TaNbP2 (Pmm2) (-1% uniaxial strain along [100]) was studied in DFT-PBE, where its near-Fermi-level density of states (DOS, window half-width ≈ 0.2 eV) equals 0.170 states/eV per atom.
La₂Pd₃Pt₃ (No. 115) (+2% (100) biaxial strain) was studied in DFT-PBEsol (remark: doubtful), where its near-Fermi-level density of states (DOS, window half-width ≈ 0.2 eV) equals 0.525 states/eV per atom.
Within WC, TiPtSi2 (P21/m) (+2.25% biaxial strain in the (001) plane, other dimensions held) is found to have a near-Fermi-level density of states (DOS, window half-width ≈ 0.2 eV) of 0.379 states/eV per atom, a strain energy of 15.89 meV/atom and a mean in-plane stress σ∥ (positive = tensile) of 6.787 GPa.
cesium tin(IV) iodide double perovskite was studied in PET-OMAD-S (machine-learned potential), where its mean atomic volume equals 43 Å^3/atom. When it is measured, the volume is 43.67 Å³/atom (293 K, diffraction).
ZrTiO4 (Pmma) (-1.5% biaxial strain in the (001) plane) was studied in DFT-HSE06, where its calculated VBM–CBM gap equals 3.7 eV. As measured, unstrained ZrTiO4 (alloy, Pbcn) has a band gap of 3.65 eV (diffuse reflectance at room temperature).
AsGa₄P₂Sb (No. 8) was studied in PBE0@PBE, where its calculated VBM–CBM gap equals 1.5 eV.
Al4SeS3 (P3m1) was studied in GW (G₀W₀@PBE), where its calculated smallest valence-to-conduction band gap at the same k-point equals 3.322 eV.
Within DFT-PBEsol, Ag2Mg2CO (R3m) (+1.6% biaxial strain in the (0001) plane, other dimensions held) is found to have a near-Fermi-level density of states (DOS, window half-width ≈ 0.2 eV) of 0.324 states/eV per atom, a strain energy of 3.493 meV/atom and a mean in-plane stress σ∥ (positive = tensile) of 2.288 GPa.